DFT results

Q: What does r²SCANh give for CoGa3 (space group P42/mnm)?
A: The magnetic moment is 0.00 μ_B/atom.

Q: What does rev-vdW-DF2 give for hedenbergite (CaFeSi2O6)?
A: The magnetic moment is 0.40 μ_B/atom.

When FeBr2 (P-3m1) is measured, the saturation moment per atom is 1.416 μB (in a saturating field, 4.2 K, magnetization above the metamagnetic transition at 3.15 T).
Q: What does PBE give for FeBr2 (space group P-3m1) (remark: in its own antiferromagnetic order)?
A: The magnetic moment is 0.00 μ_B/atom.

In experiments on YMnO3 (hexagonal, P63cm), the saturation moment per atom is 0.04 μB (in a saturating field, average per Mn over oxygen-deficient strained film on Al2O3 with coexisting ferromagnetic and antiferromagnetic regions, SQUID magnetometry).
Task: estimate the SCAN result for YMnO3 (space group P63cm).
Answer: magnetic moment 0.27 μ_B/atom

Q: What does AM05 give for EuCdGeSe4 (space group Ama2) (remark: in its own antiferromagnetic order)?
A: The magnetic moment is 0.00 μ_B/atom.

In experiments on Cu2MnIn (Fm-3m), the saturation moment per atom is 1 μB (moment per Mn).
Task: estimate the r²SCAN0 result for Cu2MnIn (space group Fm-3m).
Answer: magnetic moment 1.17 μ_B/atom

Q: What does BEEF-vdW give for MoBr3 (space group Pmmn) (remark: in its own antiferromagnetic order)?
A: The magnetic moment is 0.00 μ_B/atom.

Task: estimate the PBE0 result for Ca3Cr2Si3O12 (space group Ia-3d) (remark: in its own antiferromagnetic order).
Answer: magnetic moment 0.00 μ_B/atom

Q: What does OFR2 give for A15 Cr3Ga?
A: The magnetic moment is 0.00 μ_B/atom.

Task: estimate the HSE06+D3 result for TaNi3 (space group P21/m).
Answer: magnetic moment 0.00 μ_B/atom

Q: What does RPBE give for half-Heusler MnIrSn (remark: in its own antiferromagnetic order)?
A: The magnetic moment is 0.00 μ_B/atom.

Q: What does BLYP give for BaNd2CuO5 (space group P4/mbm) (remark: in its own antiferromagnetic order; 4f moments left out)?
A: The magnetic moment is 0.00 μ_B/atom.

Task: estimate the B3LYP result for CdCl2-type CoCl2 (space group R-3m) (remark: it relaxed far from the starting structure; in its own antiferromagnetic order).
Answer: magnetic moment 0.00 μ_B/atom

Task: estimate the r²SCAN0 result for Cr2(SO4)3 (space group R-3) (remark: in its own antiferromagnetic order).
Answer: magnetic moment 0.00 μ_B/atom

Experiment gives LuFeO3 (Pnma) a saturation moment per atom of 0.0108 μB (orthoferrite, in a saturating field, weak ferromagnetic moment of canted antiferromagnet).
Q: What does LAK give for orthorhombic LuFeO3 (remark: in its own antiferromagnetic order)?
A: The magnetic moment is 0.00 μ_B/atom.

Q: What does optB86b-vdW give for β-Ti3Au (space group Pm-3n)?
A: The magnetic moment is 0.00 μ_B/atom.

Q: What does HSE06+D3 give for BaCuB2O5 (space group C2) (remark: in its own antiferromagnetic order)?
A: The magnetic moment is 0.00 μ_B/atom.

As measured, Er (P63/mmc) has a saturation moment per atom of 9.1 μB (0 K).
Q: What does RPBE give for Er (space group P63/mmc) (remark: 4f moments left out)?
A: The magnetic moment is 0.00 μ_B/atom.

Task: estimate the PBE+D3 result for Y2C electride (space group R-3m).
Answer: magnetic moment 0.13 μ_B/atom

Task: estimate the revTPSS result for HoIr (space group Pm-3m) (remark: 4f moments left out).
Answer: magnetic moment 0.00 μ_B/atom

When MnPtGa (P63/mmc) is measured, the net moment is 1.1 μB/atom (saturated by a field of about 0.5 T along c, from 2 to 50 K, by magnetometry, on a single crystal).
Task: estimate the BEEF-vdW result for hexagonal MnPtGa (remark: in its own antiferromagnetic order).
Answer: magnetic moment 0.00 μ_B/atom

Experiment gives CrCl3 (rhombohedral low-temperature phase, R-3) a saturation moment per atom of 0.75 μB (in a saturating field, 2 K, magnetization).
Q: What does MS2 give for CrCl3 (space group C2/m)?
A: The magnetic moment is 0.75 μ_B/atom.

Task: estimate the HSE06+D3 result for Cr2N (space group P-31m) (remark: in its own antiferromagnetic order).
Answer: magnetic moment 0.00 μ_B/atom

Task: estimate the vdW-DF-cx result for NaYbP2S6 (space group P-1).
Answer: magnetic moment 0.09 μ_B/atom

Task: estimate the vdW-DF3-opt2 result for C15 NbCo2.
Answer: magnetic moment 0.00 μ_B/atom

In the lab, ScFe2 (P63/mmc) shows a net moment of 0.773 μB/atom (at 4 K, from magnetisation isotherms, on a powder).
Q: What does PBE give for C14 ScFe2 (space group P63/mmc)?
A: The magnetic moment is 0.88 μ_B/atom.

Measurements on GdPt (Pnma) find a saturation moment per atom of 3.35 μB (polycrystal, 4.2 K, spontaneous magnetization).
Task: estimate the optB88-vdW result for GdPt (space group Pnma).
Answer: magnetic moment 3.56 μ_B/atom

When CdCr2Se4 (Fd-3m) is measured, the saturation moment per atom is 0.86 μB (spinel, 4.2 K).
Task: estimate the r2SCAN result for spinel CdCr2Se4 (space group Fd-3m).
Answer: magnetic moment 0.86 μ_B/atom

Task: estimate the rev-vdW-DF2 result for BaMn2P2 (space group I4/mmm).
Answer: magnetic moment 0.57 μ_B/atom

When Pd2MnSn (Fm-3m) is measured, the saturation moment per atom is 1.05 μB (ground state).
Q: What does r2SCAN give for Pd2MnSn (space group Fm-3m)?
A: The magnetic moment is 1.09 μ_B/atom.

Task: estimate the rVV10 result for Ti5Si3 (space group P63/mcm).
Answer: magnetic moment 0.00 μ_B/atom

Q: What does vdW-DF2 give for CdI2-type VCl2 (space group P-3m1) (remark: in its own antiferromagnetic order)?
A: The magnetic moment is 0.00 μ_B/atom.